Calculated properties

crystal	theory	formation energy [eV per atom]	measured
LiNbO3-type lithium metatantalate	BLYP	-2.9	formation enthalpy = -1416 kJ/mol (rhombohedral, powder, 298 K, oxide melt solution calorimetry with thermochemical cycle)